Computed values

Within HSE06+D3(BJ), rhombohedral Cl1 H1 O1 Th1 in R-3m, No. 166 is found to have a calculated band gap of 5.25 eV.

Within HISS+SOC, hexagonal Nb1 Si1 Ti1 in P-62m, No. 189 is found to have a calculated band gap of 0.00 eV.

monoclinic Cr21 Nb2 V1 in C2/m, No. 12 was studied in HSEsol, where its calculated band gap equals 0.00 eV.

Within r2SCAN+D3(BJ), orthorhombic Ga2 Mg1 Zn6(010) surface in Immm, No. 71 (t_film = 7.4 Å) is found to have a calculated band gap of 0.00 eV.

orthorhombic Cu2 Ge1 S3(100) surface in Imm2, No. 44 (t_film = 3.7 Å) was studied in DFT (r2SCAN), where its calculated band gap equals 1.06 eV. In experiments on bulk Cu2 Ge1 S3 (Cc), the band gap is 1.59 eV (exciton photoluminescence).

cubic Li2 Na1 Sb1(110) surface in Fm-3m, No. 225 (t_film = 16.7 Å) was studied in DFT (PBEsol), where its calculated band gap equals 0.80 eV.

Within HISS, the (100) surface of RbLiBr2 in P4/nmm (10.0 Å film) is found to have a calculated band gap of 5.90 eV.

rhombohedral Ge1 Mo3 Nb3 Pb1 in R3, No. 146 was studied in r2SCAN+SOC, where its calculated band gap equals 0.00 eV.

Within MS-PBEl, orthorhombic Ag3 Au1 Mg1(110) surface in Cmcm, No. 63 (t_film = 7.9 Å) is found to have a calculated band gap of 0.00 eV.

cubic perovskite PrAlO3 was studied in DFT (r2SCAN), where its calculated band gap equals 0.98 eV.

tetragonal C1 Ti1 V1 in I41md, No. 109 was studied in hybrid DFT (HSE06), where its calculated band gap equals 0.00 eV.

arsenopyrite-type FeAsSe(010) surface (t_film = 11.6 Å) was studied in HISS, where its calculated band gap equals 0.42 eV. When bulk FeAsSe (arsenopyrite type, P21/c) is measured, the band gap is 0.6 eV (ceramic, thermal gap, from data at 600-900 K, resistivity versus temperature).

Within hybrid DFT (HSE06), orthorhombic ordered Mg0.25Cd0.75S0.75Se0.25 in Pmmm, No. 47 is found to have a calculated band gap of 0.85 eV.

Within hybrid DFT (HSE06), clinopyroxene CaFeGe2O6(001) surface (t_film = 7.8 Å) is found to have a calculated band gap of 2.46 eV.

Within hybrid DFT (HSE06), orthorhombic Ga5 Ni1 Sc6(010) surface in Cmmm, No. 65 (t_film = 20.8 Å) is found to have a calculated band gap of 0.00 eV.

Within hybrid DFT (HSE06), tetragonal Br2 Cl4 Pd1 Tl2 in I4/mmm, No. 139 is found to have a calculated band gap of 1.72 eV.

Within r2SCAN+rVV10, monoclinic Bi1 Ge2 S2 Sb1 Te3 in Cm, No. 8 is found to have a calculated band gap of 0.57 eV.

trigonal Al2 Si2 Yb1 in P-3m1, No. 164 was studied in hybrid DFT (HSE06), where its calculated band gap equals 0.00 eV.

Within hybrid DFT (HSE06), rhombohedral Cu2 Ni1 Pd1(10-10) surface in R-3m, No. 166 (t_film = 4.5 Å) is found to have a calculated band gap of 0.00 eV.

Within hybrid DFT (HSE06), tetragonal Al1 Ge2 La1 Ti1(100) surface in I-4m2, No. 119 (t_film = 10.2 Å) is found to have a calculated band gap of 0.00 eV.

monoclinic Ag5 Al3(100) surface in C2/m, No. 12 (t_film = 13.9 Å) was studied in hybrid DFT (HSE06), where its calculated band gap equals 0.00 eV.

Within DFT (LDA), a two-dimensional structure of monoclinic S4 V1 W1 in Cm, No. 8 (2-layer) is found to have a calculated band gap of 0.00 eV.

Within HSE12s, orthorhombic Al2 Ba1 Pt1(001) surface in Cmcm, No. 63 (t_film = 7.3 Å) is found to have a calculated band gap of 0.00 eV.

Within GW (G0W0 from r2SCAN), hexagonal Sr1 Te1(10-10) surface in P63/mmc, No. 194 (t_film = 8.0 Å) is found to have a calculated band gap of 4.06 eV. In experiments on bulk Sr1 Te1 (Fm-3m), the smallest direct gap is 3.6 eV (optical spectroscopy).

hexagonal ordered In1.5Al0.5O3(11-20) surface in P-6m2, No. 187 (t_film = 3.4 Å) was studied in DFT (PBEsol), where its calculated band gap equals 1.71 eV.

Within DFT (LDA), orthorhombic Mo3 Ta3 W2(010) surface in Immm, No. 71 (t_film = 4.5 Å) is found to have a calculated band gap of 0.00 eV.

triclinic Ag5 In2 Sn2 in P-1, No. 2 was studied in hybrid DFT (HSE06), where its calculated band gap equals 0.00 eV.

columbite TiO2(110) surface (t_film = 10.5 Å) was studied in HISS, where its calculated band gap equals 5.04 eV. In experiments on TiO2 (Pbcn), the band gap is 3.18 eV (powder, nanostructure, valence-loss EELS and UV-VIS diffuse reflectance).

Within HISS, tetragonal Fe8 Sn1 in I4/mmm, No. 139 is found to have a calculated band gap of 0.00 eV.

Within PBEsol+DMFT, orthorhombic Ni1 Sb1 Sn1 in Pmn21, No. 31 is found to have a calculated band gap of 0.00 eV.

BaCa5As6 in Amm2 was studied in DFT (PBEsol), where its calculated band gap equals 0.00 eV.

Within AM05, monoclinic C2 O1 Zr3 in C2/m, No. 12 is found to have a calculated band gap of 0.00 eV.